Computed values

Task: estimate the PBE+D3 result for ordered Ge0.75Si0.25O2 (R-3) (+2.4% isotropic strain within the (0001) plane).
Answer: computed band gap 1.2 eV

Task: estimate the DFT (PBE) result for ordered HgSe0.2Te0.8 (R3m) (in the Cd5SeTe4 lattice).
Answer: computed band gap 0.0 eV

Task: estimate the PBE+D4 result for wurtzite GaBi.
Answer: computed band gap 0.0 eV

Q: What does DFT (PBE) give for VSi5C6 (P3m1) (FM ordering)?
A: The computed band gap is 0.0 eV.

In the lab, La2O3 (P-3m1) shows a band gap of 6.0 eV (indirect, approximate).
Task: estimate the revPBE result for hexagonal La2O3.
Answer: computed band gap 3.9 eV

Q: What does PBE0 give for BaLa3P3S (P-6m2) (in the BaLa3As3S lattice)?
A: The computed band gap is 2.0 eV.

Q: What does PBE+D3(BJ) give for PAsO4 (Pnma) (biaxially strained by -2.4% in the (001) plane, cell otherwise fixed)?
A: The computed band gap is 4.7 eV.

Q: What does HSE06@PBE give for a sheet of AgNbCl6?
A: The computed band gap is 3.0 eV.

Q: What does DFT (LDA) give for As2ScB3N6 (P3m1)?
A: The computed band gap is 0.0 eV.

Task: estimate the PW91 result for Sr2NbSnO6 (P4/mmm).
Answer: computed band gap 0.0 eV

In experiments on unstrained ZnSnO3 (R3c), the band gap is 3.4 eV.
Q: What does HSE06@PBE give for ZnSnO3 (R3c) (+1% isotropic strain within the (0001) plane)?
A: The computed band gap is 2.6 eV.

Q: What does RPBE+D3 give for ordered K0.5Na0.5H (P4/mmm) (sheared by +4.5% between the [110] and [001] axes)?
A: The computed band gap is 2.7 eV.

Task: estimate the GW (G0W0 from PBE) result for HfZrS3Se (P3m1) (+3.6% isotropic strain within the (0001) plane).
Answer: computed band gap 1.5 eV

Q: What does DFT (PBEsol) give for alpha-LiAlO2?
A: The computed band gap is 6.4 eV.

Task: estimate the DFT (LDA) result for L10 FePt (P4/mmm) (+1.6% biaxial strain in the (001) plane, other dimensions held).
Answer: computed band gap 0.0 eV

Q: What does DFT (PBEsol) give for Pb2Rh2O5 (P4/mmm)?
A: The computed band gap is 0.0 eV.

In experiments on GaSe (P63/mmc), the band gap is 2.0 eV.
Task: estimate the HSE06@PBE result for 2H beta-GaSe.
Answer: computed band gap 1.6 eV

Task: estimate the PBE0@PBE result for ordered Zr0.5Hf0.5O2 (P2_1/c) (uniaxial [001] strain of -2.25%, laterally clamped).
Answer: computed band gap 6.5 eV

Task: estimate the vdW-DF result for Au4Ni2Pd3Sb3 (P3m1).
Answer: computed band gap 0.0 eV

Task: estimate the HSE06@PBE result for In2YAlN4 (P3m1) (+1.5% biaxial strain in the (0001) plane).
Answer: computed band gap 1.6 eV

Task: estimate the DFT (PBE) result for MnPtAl4 (I422) (in the MnCuAl4 lattice).
Answer: computed band gap 0.0 eV

Q: What does DFT (PBEsol) give for Cd3Se2Te (P3m1) (+1.5% axial strain in the [0001] direction)?
A: The computed band gap is 0.0 eV.

In the lab, Si3N4 (Fd-3m) shows a band gap of 5.05 eV (γ, spinel, direct).
Task: estimate the HSE06@PBE result for gamma-Si3N4 (Fd-3m).
Answer: computed band gap 4.7 eV

Experimentally, unstrained Ag2O (Pn-3m) has a band gap of 1.2 eV (approximate value).
Task: estimate the hybrid DFT (HSE06) result for cubic Ag2O (Pn-3m) (-0.8% biaxial strain in the (110) plane) (remark: doubtful: the step to a band edge, which was taken from another method's bands, may not hold here).
Answer: computed band gap 1.2 eV

Q: What does HSE06@PBE give for Ga2AlAs3 (Imm2)?
A: The computed band gap is 1.4 eV.

Measurements on In0.5Ga0.5Sb (alloy, F-43m) find a band gap of 0.34 eV.
Task: estimate the optB88-vdW result for ordered In0.5Ga0.5Sb (P3m1).
Answer: computed band gap 0.0 eV

In experiments on In0.5Ga0.5N (alloy, wurtzite, P63mc), the band gap is 1.75 eV (film, 295 K, optical absorption).
Q: What does revPBE+D3(BJ) give for ordered In0.5Ga0.5N (Cm) (uniaxial [001] strain of -4.5%, laterally clamped)?
A: The computed band gap is 0.7 eV.

As measured, BaZr0.5Sn0.5O3 (alloy, Pm-3m) has a band gap of 4.2 eV (UV-vis diffuse reflectance at room temperature).
Q: What does DFT (PBEsol) give for Ba2ZrSnO6 (P4/mmm)?
A: The computed band gap is 2.4 eV.

Experimentally, TiO2 (P42/mnm) has a band gap of 3.0 eV (rutile).
Task: estimate the RPBE result for rutile TiO2 (P4_2/mnm).
Answer: computed band gap 1.8 eV

Experiment gives unstrained ZnS (phase not stated) a band gap of 3.54 eV (bulk).
Task: estimate the HSE06@PBE result for 10H-ZnS (-0.8% isotropic strain within the (10-10) plane).
Answer: computed band gap 3.4 eV

Task: estimate the PBE0@PBE result for WTeO6 (P21/c).
Answer: computed band gap 4.2 eV

Task: estimate the MS2 result for Ir2Pd2Si3Ge (Pm).
Answer: computed band gap 0.0 eV